{"formula": "GdCuO2", "sg": "R-3m", "xc": "r2SCAN", "calculated band gap [eV]": 2.75}
{"formula": "VCrMnGe", "sg": "F-43m", "case": "-2.4% strain applied along the [110] axis", "xc": "PBEsol", "remark": "doubtful", "density [g/cm³]": 8.079, "mean distance to the nearest neighbour [Å]": 2.464, "shortest distance from Cr to its first shell of neighbours [Å]": 2.467, "longest distance from Cr to its first shell of neighbours [Å]": 2.508, "mean transverse strain [%]": 0.801}
{"formula": "SnHg3Se4", "sg": "I-42m", "case": "+2% strain applied along the [100] axis", "xc": "HSE06", "volume [Å³/atom]": 31.7}
{"formula": "Hg4SeS", "sg": "R-3m", "xc": "HSE06", "calculated band gap [eV]": 0.00}
{"formula": "Zr2Zn3Al3", "sg": "Pmmm", "case": "biaxial ε_∥ = +1.5%, (100) plane", "xc": "LDA", "density of states within about 0.2 eV of the Fermi level [states/eV per atom]": 0.303}
{"formula": "ZrB12", "sg": "Fm-3m", "case": "+2% biaxial strain in the (001) plane, other dimensions held", "xc": "LDA", "calculated band gap [eV]": 0.00, "expt.": "unstrained ZrB12 (Fm-3m): band gap 0 eV (a metal, no gap)"}
{"formula": "W3CoNi4", "sg": "P4/mmm", "case": "at the lattice parameters of Fe3CoNi4", "xc": "LDA", "density of states within about 0.2 eV of the Fermi level [states/eV per atom]": 0.999, "spin polarisation near the Fermi level [%]": -36.75, "largest spin moment on one atom [μB]": 1.333}
{"formula": "Fe2AlGe", "sg": "Fmm2", "case": "no spin", "xc": "PBEsol", "volume [Å³/atom]": 11.4}
{"formula": "alpha-La2WO6", "case": "biaxial ε_∥ = -0.75%, (001) plane", "xc": "MACE-MPA-0 (machine-learned potential)", "volume [Å³/atom]": 15.3, "expt.": "unstrained La2WO6 (Pmn21): volume 15.04 Å³/atom (298 K, diffraction)"}
{"formula": "Sr2PbH8", "sg": "C2/m", "xc": "r2SCAN", "calculated band gap [eV]": 1.45}
{"formula": "Au4Ga4TeSe7", "sg": "Pm", "xc": "PBEsol", "calculated smallest direct gap [eV]": 1.078}
{"formula": "CsNaMgPb", "sg": "Ama2", "case": "+1.5% uniaxial strain along [001]", "xc": "HSE06", "calculated band gap [eV]": 0.00}
{"formula": "Cu6Ga", "sg": "R-3m", "xc": "PET-OMAD-S (machine-learned potential)", "volume [Å³/atom]": 11.8}
{"formula": "Sr2LuFeO6", "sg": "Fm-3m", "xc": "MACE-MPA-0 (machine-learned potential)", "remark": "not the ground state", "shear modulus (Hill average) [GPa]": 62.70, "Young's modulus (Hill average) [GPa]": 160.4, "elastic constant C11 [GPa]": 215.7, "elastic constant C12 [GPa]": 73.67, "elastic constant C44 [GPa]": 57.70, "Poisson's ratio (Hill average)": 0.279}
{"formula": "Cd6S5Te", "sg": "R3", "case": "+1% strain applied along the [1-100] axis", "xc": "HSE06", "calculated smallest direct gap [eV]": 1.872, "hole mass (harmonic mean over directions) [m_e]": 0.506, "energy relative to the unstrained cell [meV/atom]": 0.348, "uniaxial stress, positive in tension [GPa]": 0.490}
{"formula": "Sc2BiSb", "sg": "P3m1", "case": "P3m1 order with 12% unlike pairs", "xc": "HSE06", "remark": "doubtful: it includes the strain energy of another functional's geometry", "energy relative to the P3m1 order with 25% unlike pairs [meV/atom]": 0.109}
{"formula": "C5H8F4N2O", "sg": "C2/c", "case": "1 GPa", "xc": "rVV10", "volume [Å³/atom]": 8.2, "expt.": "C5H8F4N2O (C2/c) at ambient pressure: volume 9.04 Å³/atom (93 K, diffraction)"}
{"formula": "BaCa2Zn2Ga2", "sg": "R-3m", "xc": "vdW-DF", "calculated band gap [eV]": 0.00}
{"formula": "Ta2SiSeTe", "sg": "P3m1", "case": "+2% strain applied along the [1-100] axis", "xc": "r²SCAN+D3(BJ)", "volume [Å³/atom]": 21.8}
{"formula": "ZrMn2Al5", "sg": "I4/mmm", "xc": "PBEsol", "formation energy [eV/atom]": -0.39}
{"formula": "Pb2ZrO4", "sg": "I4/mmm", "xc": "PBEsol", "remark": "without LO-TO splitting", "highest zone-center phonon [cm-1]": 545}
{"formula": "SrPdZnAsSb", "sg": "P4/nmm", "xc": "MACE-MPA-0 (machine-learned potential)", "volume [Å³/atom]": 22.8}
{"formula": "C26H20N2O4S4", "sg": "C2/c", "xc": "SCAN+rVV10", "remark": "doubtful: the cell isn't fully relaxed", "volume [Å³/atom]": 10.4, "expt.": "volume 11.32 Å³/atom (293 K, diffraction)"}
{"formula": "MgSiO3", "sg": "P21/c", "xc": "r2SCAN", "shortest distance from Si to its first shell of neighbours [Å]": 1.584, "longest distance from Si to its first shell of neighbours [Å]": 1.681}